DFT results

Within PET-OMat-S (machine-learned potential), Mg₂Sc₂Pt₃ (R3̄m) is found to have an E_form of -0.99 eV per atom.
Within DFT (PBEsol), Sr₄Ni₃As (Pmm2) is found to have an E_form of -0.29 eV per atom.
Al₂GaS₃ (C2/m) was studied in PET-OMAD-S+D3(BJ) (machine-learned potential), where its E_form equals -0.83 eV per atom.
zincblende ZnSe (initially cubic ZB) was studied in r²SCAN-L, where its E_form equals -0.79 eV per atom. In experiments on it, the formation enthalpy is -163 kJ/mol (298 K).
Within MACE-MPA-0 (machine-learned potential), CuInS₂ (Aem2) is found to have an E_form of -0.46 eV per atom. As measured, CuInS2 (I-42d) has a formation enthalpy of -221.7 kJ/mol.
Within DFT (PBEsol), PbBiSe₂F (P4/nmm) is found to have an E_form of -0.97 eV per atom.
ZrRuFePb (F-43m) was studied in SevenNet-0 (machine-learned potential), where its E_form equals -0.07 eV per atom.
Sc₂Rh₄SnGe (P4/nmm) was studied in r²SCAN+rVV10, where its E_form equals -0.95 eV per atom.